Simulation summary

With r2SCAN+rVV10, we obtain for LuAuSn (F-43m) a calculated smallest direct gap of 1.16 eV.
With HSE06, we obtain for LiAg2I3 (Imm2) a calculated smallest direct gap of 3.22 eV.
With r2SCAN+rVV10, we obtain for Al2Cl8Mg (C2/c) a calculated smallest direct gap of 5.90 eV.
Calculations on BaO6PdTe (P312) with HSE06 yield a calculated smallest direct gap of 3.36 eV.
Calculations on farringtonite (Mg3O8P2) with HSE06 yield a calculated smallest direct gap of 7.19 eV.
With HSE06, we obtain for beta-AlLi5O4 a calculated smallest direct gap of 6.78 eV.
Calculations on Ba3I2S4 (C2/c) with HSE06 yield a calculated smallest direct gap of 3.33 eV.
With r2SCAN, we obtain for Al4C4CsHo (P-3m1) (remark: 4f levels left out) a calculated smallest direct gap of 1.04 eV.
Experimentally, GaP (F-43m) has a smallest direct gap of 2.9 eV (sphalerite). Calculations on GaP with HSE06 yield a calculated smallest direct gap of 2.80 eV.
Calculations on InLaS3 (Pnma) with r2SCAN yield a calculated smallest direct gap of 1.52 eV.
Experiment gives CdGeP2 (I-42d) a band gap of 1.8 eV. Calculations on CdGeP2 chalcopyrite with HSE06 yield a calculated smallest direct gap of 1.75 eV.
With r2SCAN+U, we obtain for Ca3CoO6Sc (R-3c) a calculated smallest direct gap of 3.25 eV.
Calculations on Ba(BrO3)Br (Cmc21) with r2SCAN yield a calculated smallest direct gap of 4.02 eV.
In the lab, ZrIrSb (F-43m) shows a smallest direct gap of 1.9 eV (powder, diffuse reflectance). Calculations on ZrIrSb (F-43m) with HSE06 yield a calculated smallest direct gap of 2.52 eV.
With r2SCAN+rVV10, we obtain for B2O9S2 (C2) a calculated smallest direct gap of 7.94 eV.
Calculations on Cs3ScICl5 (C2/c) with HSE06 yield a calculated smallest direct gap of 4.42 eV.